Computed values

Mg3Be3Zn2S8 [C2/m]
functional: MACE-MPA-0 (machine-learned potential)
volume: 17 Å³/atom

VNbO4 [Cmmm], at 16 GPa
functional: PBE
density of states within about 0.2 eV of the Fermi level: 0.525 states/eV per atom
spin polarisation near the Fermi level: 80.67 %
largest spin moment on one atom: 1.375 μB

ordered Hf0.5Zr0.5NbO4 [P2]
functional: r2SCAN
density: 6.665 g/cm³
mean distance to the nearest neighbour: 2.002 Å
lattice constant a: 4.822 Å
lattice constant b: 5.726 Å
lattice constant c: 5.266 Å
β of the conventional cell: 90.92 °

Ag4In2SnSb [Pmm2], at 3 GPa
functional: PBE
computed band gap: 0.0 eV

AuCuZn2 [Fm-3m], on the lattice of AuAgZn2
functional: MACE-MPA-0 (machine-learned potential)
elastic constant C11: 68.95 GPa
elastic constant C12: 69.22 GPa
elastic constant C44: 31.28 GPa

ordered PbGe0.5Si0.5O4 [Cmm2]
functional: PBEsol
longest distance from Ge to its first shell of neighbours: 1.983 Å

GaAl2B3N6 [Cm]
functional: SevenNet-0+D3(BJ) (machine-learned potential)
lowest optical phonon at the zone centre (negative if imaginary): 155.0 cm⁻¹

In2GaNAs2 [P3m1]
functional: PET-OMat-S (machine-learned potential)
elastic constant C44: 21.66 GPa

ordered Mg0.2Zn0.8S0.8Se0.2 [R3m], -0.75% uniaxial strain along [1-100]
functional: PBEsol
volume: 21 Å³/atom

ordered InP0.2As0.4Sb0.4 [Imm2]
functional: SevenNet-l3i5 (machine-learned potential)
shear modulus (Hill average): 19.13 GPa
Young's modulus (Hill average): 50.02 GPa
Poisson's ratio (Hill average): 0.308
Vickers hardness (empirical estimate): 2.888 GPa
longitudinal speed of sound in a polycrystal: 3.620 km/s
transverse speed of sound in a polycrystal: 1.908 km/s

CoSe [Cmcm]
functional: MACE-MPA-0 (machine-learned potential)
volume: 15 Å³/atom
expt.: CoSe (P63/mmc): volume = 15.12 Å³/atom (diffraction)

WZ GaAs
functional: PBE
volume: 24 Å³/atom
expt.: GaAs (F-43m): volume = 22.59 Å³/atom (diffraction)

ordered GeSe0.5Te0.5, freestanding sheet, +2% uniaxial strain in its plane, at right angles to a shortest lattice vector, other dimensions held
functional: r²SCAN+rVV10
hole mass (harmonic mean over directions): 0.177 m_e
energy relative to the unstrained cell: 1.134 meV/atom
uniaxial stress, positive in tension: 0.942 N/m

Hf3ZrO8 [P1]
functional: PBE
formation energy: -3.5 eV/atom

SiC7 [P-43m]
functional: PBE
density: 3.358 g/cm³
mean distance to the nearest neighbour: 1.635 Å
lattice constant a: 3.814 Å
mean distance from the C site to its 4 nearest neighbours: 1.638 Å

Cu2FeSnS4 [Fmm2], +3% biaxial strain in the (100) plane
functional: LDA
volume: 19 Å³/atom
expt.: unstrained Cu2FeSnS4 (P-42m): volume = 19.84 Å³/atom (diffraction)